SevenNet-l3i5 (machine-learned potential) predicts that orthorhombic hafnium telluride (HfTe) in No. 62 has a formation enthalpy of -0.66 eV per atom.

In the lab, unstrained MoS2 (P63/mmc) shows a highest zone-centre phonon of 470 cm⁻¹ (300 K, infrared reflectivity). DFT-LDA predicts that 3R-MoS2 in R3m (+1.2% shear strain between [1-100] and [0001]) (remark: without LO-TO splitting) has an ω_max(Γ) of 469 cm⁻¹.

PBEsol+DMFT gives orthorhombic Ir2RhPt intermetallic in No. 25 a theoretical bandgap of 0.00 eV.

PET-OMat-S (machine-learned potential) gives Ba2VO4 in I4/mmm a V/N of 15.8 Å^3/atom.

r2SCAN+D3(BJ)-ATM gives orthorhombic francium cesium bromide (FrCs3Br4) in No. 65 (-1.5% (010) biaxial strain) a V/N of 47.4 Å^3/atom.

DFT (PBEsol) predicts that trigonal Cs3ClBr2 in No. 164 has a lowest optical phonon frequency at Γ (imaginary shown as negative) of 38.02 cm⁻¹, an ε_∞ (isotropic average) of 2.608, a polarization-averaged long-wavelength refractive index of 1.615 and an extraordinary minus ordinary refractive index of 0.000.

DFT (PBEsol) gives tetragonal Ga2InAsP2 in No. 119 a B_0 of 73 GPa.

MACE-MPA-0 (machine-learned potential) gives hexagonal yttrium copper telluride (Y2Cu2Te) in No. 187 (remark: without LO-TO splitting) an ω_max(Γ) of 204 cm⁻¹.

HISS predicts that tetragonal InSc3Ag2 intermetallic in No. 123 has a near-Fermi-level density of states (DOS, window half-width ≈ 0.4 eV) of 0.487 states/eV per atom.

rev-vdW-DF2 predicts that rhombohedral Ta2ZnGa3 intermetallic in No. 166 has a theoretical bandgap of 0.00 eV.

r2SCAN meta-GGA gives In7P2As3Sb2 in R3m a lowest optical phonon frequency at Γ (imaginary shown as negative) of 23.64 cm⁻¹, a κ_l,avg (300 K) of 10.26 W m⁻¹ K⁻¹, a κ_L (⊥ c, 300 K) of 11.30 W m⁻¹ K⁻¹, a κ_L along the c axis at room temperature of 8.171 W m⁻¹ K⁻¹ and a mean κ_lat of the monoisotopic crystal at room temperature of 10.29 W m⁻¹ K⁻¹.

In experiments on TiSr2O4 (I4/mmm), the electronic permittivity is 4.5 (powder, infrared reflectivity fit). r2SCAN+D3(BJ)-ATM predicts that Ruddlesden-Popper TiSr2O4 has a lowest optical phonon frequency at Γ (imaginary shown as negative) of 119.8 cm⁻¹, an ε_∞ (isotropic average) of 4.554, a polarization-averaged long-wavelength refractive index of 2.134 and an extraordinary minus ordinary refractive index of -0.052.

PET-MAD-S 1.6 (machine-learned potential) gives cubic Ti6AgAu intermetallic in No. 200 a V/N of 16.7 Å^3/atom.

AM05 predicts that MgCd5S6 in R3 has a theoretical bandgap of 1.49 eV.

r2SCAN+rVV10 gives monoclinic hafnium tungsten molybdenum telluride (HfWMo2Te8) in No. 5 a V/N of 26.7 Å^3/atom.

MACE-MPA-0 (machine-learned potential) gives rhombohedral beryllium cadmium zinc sulfide (BeCdZn2S4) in No. 160 (-3% (0001) biaxial strain) a V/N of 19.3 Å^3/atom.

PET-OMat-S (machine-learned potential) gives orthorhombic ordered Mg0.5Cd0.5Se0.75S0.25 in No. 25 a Voigt–Reuss–Hill shear modulus of 34.39 GPa, a Young's modulus E in the Hill approximation of 87.25 GPa, a maximum phonon frequency at Γ (simulation cell) of 247.0 cm⁻¹, a ΔE_mix vs. Pmmn MgCdS2 and Pmmn MgCdSe2 of 5.050 meV per atom, a Poisson's ratio ν_H in the Hill approximation of 0.269 and a longitudinal sound velocity v_l (polycrystalline) of 4.577 km/s.

Experiment gives Ga2Se3 (Cc) a band gap of 1.98 eV (β, 300 K, electrical). r2SCAN+D3(BJ)-ATM predicts that beta-Ga2Se3 has a theoretical bandgap of 1.66 eV.

DFT (PBEsol) predicts that orthorhombic ordered SiZr0.5Ti0.5O4 in No. 44 has a V/N of 9.7 Å^3/atom.

WC predicts that hexagonal tantalum tungsten vanadium phosphide (TaW2VP4) in No. 187 has a theoretical bandgap of 0.00 eV.

DFT-LDA predicts that cubic MgAuGa intermetallic in No. 216 has a formation enthalpy of -0.43 eV per atom.

LDA (VWN) predicts that ZnTe in P63/mmc has a near-Fermi-level density of states (DOS, window half-width ≈ 0.4 eV) of 0.378 states/eV per atom.

MVS gives KSrSb in P4/nmm (on the lattice of KCaSb) a median of the energy distribution of optical transitions of 4.370 eV.

r2SCAN meta-GGA gives tetragonal RhSn2 intermetallic in No. 140 (+2% equibiaxial strain in (001), other strain components zero) (remark: without LO-TO splitting) an ω_max(Γ) of 215 cm⁻¹.